Calculations on SrAuIn2Ge [I4mm] with DFT (PBEsol) yield a density of states within about 0.2 eV of the Fermi energy of 0.261 states/eV per atom.
Calculations on SrLaZn2Si2 [No. 164] (+1.5% biaxial strain in the (0001) plane) with HSE06 hybrid DFT yield a density of states within about 0.2 eV of the Fermi energy of 0.317 states/eV per atom.
Calculations on TiMn2Mg [P4/mmm] with rSCAN (remark: doubtful) yield a density of states within about 0.2 eV of the Fermi energy of 0.779 states/eV per atom, a mean Fermi velocity ⟨v_F⟩ of 2.496 10⁵ m/s, a spin polarisation in the vicinity of the Fermi level of -76.37 % and a maximum local spin moment of 2.749 Bohr magnetons.
With vdW-DF2, we obtain for Fe2GaSi [P4/mmm] a density of states within about 0.2 eV of the Fermi energy of 0.882 states/eV per atom, a mean Fermi velocity ⟨v_F⟩ of 2.655 10⁵ m/s and a maximum local spin moment of 0.042 Bohr magnetons.
With r2SCAN meta-GGA, we obtain for BaSr2Ca3 [P4/mmm] (+2% biaxial strain in the (100) plane) a density of states within about 0.2 eV of the Fermi energy of 1.503 states/eV per atom, a total energy per atom referenced to zero strain of 0.277 meV atom⁻¹ and a direction-averaged in-plane stress σ_ip (positive for tension) of 0.043 GPa.
Calculations on CoPt2Ni [P4/mmm] with DFT (PBEsol) yield a density of states within about 0.2 eV of the Fermi energy of 1.194 states/eV per atom, a mean Fermi velocity ⟨v_F⟩ of 3.336 10⁵ m/s, a spin polarisation in the vicinity of the Fermi level of -45.58 %, a maximum local spin moment of 1.871 Bohr magnetons and an orbital magnetic moment μ_L of the most magnetic species of 0.070 Bohr magnetons.
Calculations on SrPt2SnGe [P4/nmm] with WC yield a density of states within about 0.2 eV of the Fermi energy of 0.464 states/eV per atom.
Calculations on RuIr [No. 164] (-1% biaxial strain in the (0001) plane) with SCAN (remark: doubtful: the average over energy may be far from the value at the Fermi level itself, and can even change the other way) yield a density of states within about 0.2 eV of the Fermi energy of 0.785 states/eV per atom.
Calculations on CaCd5As4 [No. 164] (on the lattice of CaMg5As4) with DFT (PBEsol) yield a density of states within about 0.2 eV of the Fermi energy of 0.154 states/eV per atom.
With HSE06 hybrid DFT, we obtain for Zr6AuBi2 [P-62m] a density of states within about 0.2 eV of the Fermi energy of 0.481 states/eV per atom.
With mBEEF, we obtain for Ru4IrPdGe2 [No. 115] a density of states within about 0.2 eV of the Fermi energy of 0.502 states/eV per atom.
Calculations on UAgSn [No. 194] with DFT-LDA yield a density of states within about 0.2 eV of the Fermi energy of 1.617 states/eV per atom, a spin polarisation in the vicinity of the Fermi level of 50.44 % and a maximum local spin moment of 2.320 Bohr magnetons.
With r2SCAN meta-GGA, we obtain for Au [No. 191] a density of states within about 0.2 eV of the Fermi energy of 0.258 states/eV per atom and a mean Fermi velocity ⟨v_F⟩ of 15.09 10⁵ m/s.
When HfN (Fm-3m) is measured, the Poisson's ratio is 0.28 (sound velocity). When HfN (NaCl type, Fm-3m) is measured, the Young's modulus is 464 GPa. When HfN (rock salt, Fm-3m) is measured, the shear modulus is 174 GPa. Calculations on HfN [F-43m] with DFT (PBEsol) yield a density of states within about 0.2 eV of the Fermi energy of 0.317 states/eV per atom, a Voigt–Reuss–Hill shear modulus of 85.72 GPa, an E_VRH of 226.1 GPa, a total-energy difference E − E_P63/mmc of 328.1 meV atom⁻¹, a ν (Hill average) of 0.319 and a longitudinal wave speed c_L in a polycrystal of 5.393 km s⁻¹.
With HISS, we obtain for L12 TiPd3 a density of states within about 0.2 eV of the Fermi energy of 0.296 states/eV per atom, a mean Fermi velocity ⟨v_F⟩ of 3.288 10⁵ m/s, a Voigt–Reuss–Hill shear modulus of 89.44 GPa, an E_VRH of 234.0 GPa, a C11 of 286.0 GPa and a C12 of 162.2 GPa.
With rMS-RPBEl, we obtain for Sc3Mn2IrSnGe2 [No. 38] (+4.5% uniaxial strain along [010]) a density of states within about 0.2 eV of the Fermi energy of 0.502 states/eV per atom, a spin polarisation in the vicinity of the Fermi level of -13.02 % and a maximum local spin moment of 3.425 Bohr magnetons.
Calculations on MgTaPt6 [P4/mmm] with DFT (PBEsol) yield a density of states within about 0.2 eV of the Fermi energy of 0.512 states/eV per atom, a Voigt–Reuss–Hill shear modulus of 113.3 GPa, an E_VRH of 294.7 GPa, a C11 of 363.6 GPa, a C12 of 185.1 GPa and a C13 of 190.8 GPa.
With HSE12s, we obtain for Mg3RuPd2Pb3 [No. 189] (on the lattice of Mg3RuPd2Sn3) a density of states within about 0.2 eV of the Fermi energy of 0.358 states/eV per atom.
With r2SCAN meta-GGA, we obtain for CsLaAs [Imm2] a density of states within about 0.2 eV of the Fermi energy of 0.781 states/eV per atom.
Calculations on CuAl8 [No. 139] (+2% biaxial strain in the (001) plane) with mTASK yield a density of states within about 0.2 eV of the Fermi energy of 0.279 states/eV per atom.
Calculations on HfPd5 [Cmmm] with HSEsol yield a density of states within about 0.2 eV of the Fermi energy of 0.214 states/eV per atom.
Calculations on orthorhombic IrSi (+1.5% biaxial strain in the (001) plane, other dimensions held) with r2SCAN meta-GGA yield a density of states within about 0.2 eV of the Fermi energy of 0.449 states/eV per atom, a total energy per atom referenced to zero strain of 10.01 meV atom⁻¹ and a direction-averaged in-plane stress σ_ip (positive for tension) of 7.275 GPa.
With vdW-DF2, we obtain for Mg4RhPd2Ag [R-3m] (+3% biaxial strain in the (11-20) plane, other dimensions held) a density of states within about 0.2 eV of the Fermi energy of 0.423 states/eV per atom.
Experiment gives Rb (bcc, Im-3m) a shear modulus of 0.91 GPa (298 K, annealed), a Young's modulus of 2.35 GPa (300 K, annealed) and a Poisson's ratio of 0.3 (298 K). Calculations on Rb [I4/mmm] with vdW-DF yield a density of states within about 0.2 eV of the Fermi energy of 0.775 states/eV per atom, a mean Fermi velocity ⟨v_F⟩ of 8.027 10⁵ m/s, a Voigt–Reuss–Hill shear modulus of 1.89 GPa, an E_VRH of 5.17 GPa, a ΔE vs. BCC of 0.00 meV atom⁻¹ and a ν (Hill average) of 0.370.